Computed values

Formula & Symmetry & System & Method & Result & observed \\
\hline
Li3CuO3 & P42/mnm & +1.5% biaxial strain in the (001) plane & PBE & cell length a 8.902 Å; c-axis length 3.565 Å; mass per unit volume 3.112 g cm⁻³; mean nearest-neighbor separation 1.895 Å; min. Cu–1NN distance 1.849 Å; maximum first-shell bond length around copper 1.899 Å & unstrained Li3CuO3 (Li3AuO3 type, P42/mnm): a = 8.71, c = 3.58 Å (powder, X-ray diffraction), density = 3.17 g/cm³ (powder) \\
AlZrTaC3 & C2, no. 5 & - & PBE & cell length a 5.523 Å; b lattice parameter 9.542 Å; c-axis length 3.192 Å; mass per unit volume 8.108 g cm⁻³; mean nearest-neighbor separation 2.215 Å & - \\
Zn2Al5 & C2/m, no. 12 & - & r²SCAN & cell length a 9.316 Å; b lattice parameter 2.843 Å; c-axis length 8.292 Å; mass per unit volume 4.037 g cm⁻³; mean nearest-neighbor separation 2.776 Å; lattice parameter β (conventional cell) 95.56 deg & - \\
CdMg3O4 & Pm, no. 6 & - & PBEsol & cell length a 5.293 Å; b lattice parameter 3.333 Å; c-axis length 5.852 Å; mass per unit volume 4.011 g cm⁻³; mean nearest-neighbor separation 1.993 Å; lattice parameter β (conventional cell) 90.36 deg & - \\
WMoO6 & Pmm2, no. 25 & - & PBEsol & cell length a 3.770 Å; b lattice parameter 7.498 Å; c-axis length 3.945 Å; mass per unit volume 5.597 g cm⁻³; mean nearest-neighbor separation 1.820 Å; min. O–1NN distance 1.720 Å & - \\
Ta3NbSe16I2 & F222, no. 22 & -2% [001] uniaxial strain & PBEsol & cell length a 12.78 Å; b lattice parameter 13.38 Å; c-axis length 13.11 Å; mass per unit volume 6.381 g cm⁻³; mean nearest-neighbor separation 2.520 Å; min. Ta–1NN distance 2.584 Å & - \\
Cu2InAlO4 & C2/m, no. 12 & (001) in-plane biaxial strain of +0.5% & PBEsol & cell length a 11.55 Å; b lattice parameter 3.069 Å; c-axis length 5.405 Å; mass per unit volume 5.838 g cm⁻³; mean nearest-neighbor separation 1.887 Å; min. In–1NN distance 2.149 Å & - \\
Ga3AlO6 & Cm, no. 8 & -1.6% [010] uniaxial strain & PBE & cell length a 12.41 Å; b lattice parameter 2.991 Å; c-axis length 5.836 Å; mass per unit volume 5.246 g cm⁻³; mean nearest-neighbor separation 1.876 Å; min. O–1NN distance 1.850 Å & - \\
InAlTe3 & P63/mmc, no. 194 & external pressure of 4 GPa & PBE & cell length a 4.471 Å; c-axis length 17.21 Å; mass per unit volume 5.846 g cm⁻³; mean nearest-neighbor separation 2.740 Å; min. Al–1NN distance 2.582 Å; maximum first-shell bond length around aluminum 2.767 Å & - \\
SnZnO2 & P4mm & at 1 GPa & PBE+D3(BJ) & cell length a 3.860 Å; c-axis length 4.296 Å; mass per unit volume 5.604 g cm⁻³; mean nearest-neighbor separation 2.066 Å; min. Sn–1NN distance 2.222 Å; maximum first-shell bond length around tin 2.222 Å & - \\
PbHgSeTe & P63mc, no. 186 & - & PBE+D3(BJ) & cell length a 4.396 Å; c-axis length 16.79 Å; mass per unit volume 7.264 g cm⁻³; mean nearest-neighbor separation 2.810 Å; min. Se–1NN distance 2.610 Å; maximum first-shell bond length around selenium 2.610 Å & - \\
WReSe4 & P21/m, no. 11 & - & PBE+D3(BJ) & cell length a 5.893 Å; b lattice parameter 3.276 Å; c-axis length 12.63 Å; mass per unit volume 9.395 g cm⁻³; mean nearest-neighbor separation 2.521 Å; lattice parameter β (conventional cell) 95.83 deg & - \\
Zn3SeTe2 & I-4m2, no. 119 & -1.2% [001] uniaxial strain & PBEsol & cell length a 4.217 Å; c-axis length 17.48 Å; mass per unit volume 5.666 g cm⁻³; mean nearest-neighbor separation 2.544 Å; min. Zn–1NN distance 2.483 Å; maximum first-shell bond length around zinc 2.605 Å & - \\
ZnBiF6 & R-3, no. 148 & - & PBEsol & cell length a 5.589 Å; c-axis length 14.35 Å; mass per unit volume 4.986 g cm⁻³; mean nearest-neighbor separation 2.012 Å; min. F–1NN distance 1.993 Å; maximum first-shell bond length around fluorine 2.152 Å & - \\
In3GaO6 & R3, no. 146 & - & PBE & cell length a 5.448 Å; c-axis length 14.44 Å; mass per unit volume 6.849 g cm⁻³; mean nearest-neighbor separation 2.074 Å; min. O–1NN distance 1.994 Å; maximum first-shell bond length around oxygen 2.311 Å & - \\
PbSnSTe & P4/mmm & at 2 GPa & r²SCAN & cell length a 4.359 Å; c-axis length 6.109 Å; mass per unit volume 6.945 g cm⁻³; mean nearest-neighbor separation 3.055 Å; min. Sn–1NN distance 3.055 Å; maximum first-shell bond length around tin 3.082 Å & - \\
MgZnO2 & P3m1, no. 156 & -2% [0001] uniaxial strain & PBEsol & cell length a 3.289 Å; c-axis length 5.027 Å; mass per unit volume 4.291 g cm⁻³; mean nearest-neighbor separation 1.972 Å; min. O–1NN distance 1.964 Å; maximum first-shell bond length around oxygen 1.987 Å & - \\
LaYAl2O6 & P-3m1, no. 164 & - & r²SCAN & cell length a 3.586 Å; c-axis length 11.34 Å; mass per unit volume 4.968 g cm⁻³; mean nearest-neighbor separation 1.943 Å & - \\
CaNiAl9 & P63/mmc & - & PBE & cell length a 7.564 Å; c-axis length 7.945 Å & a = 7.6, c = 7.946 Å (diffraction) \\
Nb4C3 & R3m, no. 160 & - & PBEsol & cell length a 3.117 Å; c-axis length 30.48 Å; mass per unit volume 7.918 g cm⁻³; mean nearest-neighbor separation 2.183 Å & - \\
InGaAl2Se6 & R3, no. 146 & (0001) in-plane biaxial strain of -1.2% & PBE & cell length a 6.554 Å; c-axis length 18.03 Å; mass per unit volume 5.290 g cm⁻³; mean nearest-neighbor separation 2.564 Å; min. Se–1NN distance 2.537 Å; maximum first-shell bond length around selenium 2.834 Å & - \\
TiTaO4 & Cmmm, no. 65 & - & PBE & cell length a 6.678 Å; b lattice parameter 6.814 Å; c-axis length 3.022 Å; mass per unit volume 7.071 g cm⁻³; mean nearest-neighbor separation 2.018 Å; min. Ti–1NN distance 2.012 Å & - \\
W2Se3Te & - & sheet & PBE & cell length a 3.380 Å; b lattice parameter 5.842 Å; mean nearest-neighbor separation 2.580 Å; separation of the outermost nuclei along the surface normal 3.571 Å & - \\
w-BN & - & (0001) in-plane biaxial strain of +1% & PBE & cell length a 2.578 Å; c-axis length 4.216 Å; mass per unit volume 3.397 g cm⁻³; mean nearest-neighbor separation 1.579 Å; min. N–1NN distance 1.579 Å; maximum first-shell bond length around nitrogen 1.580 Å & unstrained BN (wurtzite, P63mc): a = 2.55 Å (300 K), density = 3.48 g/cm³ (300 K) \\